Calculated properties

Calculations on IrRh [Pmmn] with DFT (LDA) yield a density of states within about 0.2 eV of the Fermi level of 1.099 states/eV per atom.
Calculations on Nb incorporated on the Mo sublattice (next to 8 Mo and 4 Ni) in Mo6PtNi [P4/mmm, tetragonal] (1 in 24) with MACE-MPA-0 (machine-learned potential) yield a substitution energy of -0.1 eV.
Calculations on a (101) surface slab of TiHg (about 14 Å thick) with DFT-HSE06 yield a net moment of 0.6 μB/atom.
With DFT-r2SCAN, we obtain for neutral antisite In on the Cu sublattice in Cu2InO4 [I41/a, tetragonal] (28-atom cell) a mean outward shift of the defect site's first shell of neighbours of 0.187 Å and a largest shift of a host atom of 0.209 Å.
Calculations on Cu incorporated on the Cd sublattice (site 2 of 3) in ordered Mg0.125Cd0.875O [P3m1, trigonal] (1 in 21) with DFT-PBEsol (remark: doubtful: the moment doesn't fit the electron count, so bands are partly filled on this k-mesh) yield a net spin moment of the cell of 1.25 μB and a largest spin moment on one atom of 0.650 μB.
Calculations on a (010) slab of Rb4Au2O [C2/m, monoclinic] (4.3 Å film) with DFT-HSE06 yield a calculated smallest direct gap of 2.106 eV.
Calculations on the (10-10) surface of Al2O3 [P63/mmc] (5.2 Å film) with DFT-HSE06 yield a mean distance to the nearest neighbour of 1.794 Å, a distance between the film's outermost nuclei of 4.041 Å and a shortest distance between two atoms of 1.685 Å.
Calculations on Er4Co4BC3 [Fmmm, orthorhombic] with MACE-MPA-0 (machine-learned potential) yield a volume of 15 Å³/atom.
With HISS, we obtain for a (100) slab of PdGaAl [I4mm, tetragonal] (5.0 Å film) a calculated band gap of 0.0 eV.
Calculations on the (110) surface of Zn3S2Se [Cmc21] (7.6 Å film) with DFT-r2SCAN yield a surface energy of 0.4 J/m2.
Calculations on Ir2CuPd [F222, orthorhombic] with mBEEF yield a density of states within about 0.4 eV of the Fermi level of 0.823 states/eV per atom.
Calculations on a (010) slab of ordered Zr0.5Ti0.5PtSi [Pmc21, orthorhombic] (14.9 Å film) with r²SCAN+SOC yield a work function of 3.9 eV.
With DFT-PBEsol, we obtain for a (10-10) slab of ZrPdSi [P-62m, hexagonal] (11.4 Å film) a calculated band gap of 0.0 eV.
With vdW-DF-cx, we obtain for a (0001) slab of hexagonal YH3O3 [P63/m, hexagonal] (8.7 Å film) an ionization energy of 5.4 eV.
Calculations on a (010) slab of Ir2MnTe6 [C2/m, monoclinic] (4.0 Å film) with DFT-r2SCAN yield a surface energy of 0.6 J/m2.
Calculations on the (100) surface of CdZn3S4 [Pmn21] (9.6 Å film) with DFT-HSE06 yield a calculated band gap of 3.4 eV. As measured, Cd0.25Zn0.75S (alloy, P63mc) has a band gap of 3.2 eV (film, optical absorption).